First-principles data

formula & symmetry & system & experimental value & theory & remark & result \\
\hline
monoclinic CaGeSi & Cm, monoclinic & Ga at the Si position, 1 in 12 & - & DFT-r2SCAN & - & density of states within about 0.4 eV of the Fermi level 0.111 states/eV per atom \\
K2Zn6O7 & P42/mnm & (110) surface, 7.7 Å film & - & WC & doubtful: it includes the strain energy of another functional's geometry & surface energy 1.0 J/m2 \\
monoclinic ordered Al$_{0.5}$Ga$_{0.5}$B$_{2}$N$_{3}$ & Pm, monoclinic & neutral N vacancy (site 3 of 6), 24-atom cell, from the pure elements & - & DFT-PBEsol & - & defect formation energy 2.5 eV \\
monoclinic Hf$_{4}$PtCd(100) slab & C2/m, monoclinic & 17.3 Å film & - & DFT-PBE & - & work function 4.2 eV \\
ilmenite-type ZnTiO$_{3}$ & R$\bar{3}$, rhombohedral & - & - & DFT-PBE & - & volume 11 Å³/atom \\
CoCuAl & F-43m & (110) surface, 3.9 Å film & - & DFT-r2SCAN & - & density of states within about 0.2 eV of the Fermi level 0.554 states/eV per atom; spin polarisation near the Fermi level -28.44 %; largest spin moment on one atom 1.536 μB \\
orthorhombic RuCoNiGe$_{6}$(110) slab & Imm2, orthorhombic & 6.6 Å film & - & r2SCAN+rVV10 & doubtful & density of states within about 0.2 eV of the Fermi level 0.405 states/eV per atom \\
orthorhombic ordered CdS$_{0.875}$Se$_{0.125}$ & Cmmm, orthorhombic & P at the S position (site 2 of 3), 7.14% P & - & DFT-PBEsol & - & lattice constant a 7.686 Å; lattice constant b 21.83 Å; lattice constant c 3.837 Å; mean distance from the doped site to its 6 nearest neighbours 2.687 Å; change in volume per atom 0.208 % \\
CdZnO2 & Pmc21 & (010) surface, 6.1 Å film & - & HSE06@PBE & - & ionization energy 7.2 eV \\
RhPt & R-3m & neutral O interstitial, 32-atom cell & - & DFT-PBEsol & - & largest shift of a host atom 0.245 Å \\
L10 NiFe(110) slab & P4/mmm, tetragonal & 7.1 Å film & - & DFT-PBE & - & work function 4.6 eV \\
ordered HfSTe$_{0.25}$Se$_{0.75}$ & - & 2D sheet & - & DFT-PBEsol & - & mean distance to the nearest neighbour 2.581 Å; height between the outermost atoms 3.290 Å; lattice constant a 7.345 Å; mean distance from Te to its 3 nearest neighbours 2.875 Å; mean distance from Se to its 3 nearest neighbours 2.658 Å \\
monoclinic ordered Sn$_{0.5}$Ge$_{1.5}$SiN$_{4}$ & Pm, monoclinic & Ga at the Si position (site 1 of 2), 1 in 4 & - & rSCAN & - & largest spin moment on one atom 0.242 μB \\
scheelite-type HfGeO$_{4}$ & - & neutral Ge antisite on the Hf site, 24-atom cell, from the pure elements & - & DFT-PBEsol & doubtful & defect formation energy 8.0 eV \\
β-RuP$_{4}$ & - & - & volume = 15.44 Å³/atom (diffraction) & DFT-PBEsol & - & volume 15 Å³/atom \\
monoclinic FePd$_{2}$Ni$_{4}$(100) slab & C2/m, monoclinic & 8.5 Å film & - & DFT-r2SCAN & doubtful: it includes the strain energy of another functional's geometry & surface energy 1.9 J/m2 \\